First-principles data

Compound; Space group; System; Functional; Remark; Result; experiment
ordered Mg0.5Hg0.5S; P-4m2; -3.6% (001) biaxial strain; PBEsol; doubtful; "average electronic part of the relative permittivity 6.427; orientationally averaged refractive index in the long-wavelength limit 2.535"; -
Mo4Al2CO; P-3m1; -; PBEsol; -; volume 12.8 Å^3/atom; -
SnGe3SSe3; Pm; +3.6% [010] uniaxial strain; rev-vdW-DF2; doubtful; lattice constant c 11.07 Å; -
ordered W0.5Mo0.5; R-3m; under 3 GPa pressure; PBEsol; -; "unit-cell edge length a 2.957 Å; lattice constant c 12.46 Å; crystallographic density D_x 14.78 g/cm³; nearest-neighbor distance averaged over all atoms 2.688 Å; distance from tungsten to the closest atom in its first coordination shell 2.688 Å; distance from W to its farthest first-shell neighbor 2.957 Å"; -
Ge2SiC; P-6m2; -; rev-vdW-DF2; -; volume 22.1 Å^3/atom; -
LaTiBiO6; P312; -; PBE; -; volume 14.7 Å^3/atom; -
RhCo; P3m1; -; PBE; not the ground state; net magnetic moment μ 0.91 μB per atom; -
NBT; R3; +1.6% strain along [0001], no Poisson relaxation; HSE06; -; theoretical lowest direct bandgap 4.252 eV; unstrained Bi0.5Na0.5TiO3 (rhombohedral perovskite, R3c): band gap 3.07 eV (powder, UV-vis absorption)
BiSbSe3; R3m; -; MACE-MPA-0+D3(BJ) (machine-learned potential); -; volume 27.3 Å^3/atom; -
wurtzite magnesium monoxide; P6_3mc; +2.4% strain along [0001], no Poisson relaxation; r2SCAN; -; "E(ε) − E(0) 2.727 meV per atom; uniaxial tensile stress (negative in compression) 3.193 GPa"; -
paraelectric lithium metaniobate; -; +3% (0001) biaxial strain; HSE06@PBE; -; theoretical lowest direct bandgap 4.464 eV; unstrained LiNbO3 (R3c): smallest direct gap 4.12 eV (optical absorption)
Ba3ZrTi2O9; P4/mmm; -; WC; doubtful; directionally averaged hole effective mass (harmonic mean) 1.176 m_0; -
SrPbCl4; R-3m; +4.5% strain along [11-20], no Poisson relaxation; PBE; -; "nearest-neighbor distance averaged over all atoms 3.059 Å; distance from chlorine to the closest atom in its first coordination shell 3.057 Å; distance from Cl to its farthest first-shell neighbor 3.138 Å"; -
WC-type MoN; P-6m2; +2% uniaxial strain along [1-100]; PET-MAD-S 1.6 (machine-learned potential); without LO-TO splitting; highest phonon wavenumber at q = 0 (without LO–TO splitting) 404 cm-1; -
ZrTa2C3; P-3m1; +1.6% [0001] uniaxial strain; PBEsol; -; volume 11.6 Å^3/atom; -
Pt2IrNiSi4; Pm; -1.5% [001] uniaxial strain; PBE; -; "N(E) within ~0.2 eV of E_F 0.260 states/eV per atom; E(ε) − E(0) 2.094 meV per atom; uniaxial tensile stress (negative in compression) -3.045 GPa"; -